{"formula": "Ge₁₃Si₃", "sg": "Cm, monoclinic", "xc": "Tersoff (force field)", "volume [Å^3/atom]": 22.1}
{"formula": "WMoO₆", "sg": "P2₁/m, monoclinic", "case": "P21/m order with 0% unlike pairs", "xc": "rev-vdW-DF2", "ΔHf [eV atom⁻¹]": -2.15}
{"formula": "MnCo₇O₁₂", "sg": "P1̄, triclinic", "xc": "PBE+U", "ΔHf [eV atom⁻¹]": -1.26}
{"formula": "α-ZrSi", "sg": "Pnma", "case": "+1.5% biaxial strain in the (001) plane", "xc": "DFT-PBEsol", "longest Si bond length in the first coordination shell [Å]": 2.918, "out-of-plane strain ε⊥ for the (001) orientation [%]": -0.755}
{"formula": "cerium hexaboride", "sg": "Pm3̄m, cubic", "lab value": "highest zone-centre phonon 1271 cm⁻¹ (single crystal, 300 K, Raman scattering)", "xc": "DFT-r2SCAN", "remark": "without LO-TO splitting", "highest optical phonon frequency at Γ [cm^-1]": 1300}
{"formula": "zinc-blende AlP", "sg": "F-43m", "case": "on the lattice of GaP", "lab value": "unstrained AlP (F-43m): Debye temperature 687 K (300 K)", "xc": "GFN1-xTB (tight binding)", "longitudinal acoustic velocity (polycrystalline average) [km s⁻¹]": 6.950, "aggregate shear-wave velocity VS [km s⁻¹]": 4.070, "Debye temperature derived from elastic moduli [K]": 475.7}
{"formula": "Ge₂SSe", "case": "2D sheet, +1% biaxial strain in its plane", "xc": "DFT-HSE06", "electron affinity χ [eV]": 3.12}
{"formula": "zinc metastannate", "sg": "C2/m, monoclinic", "xc": "DFT-PBEsol", "conduction-band effective mass [m0]": 0.22}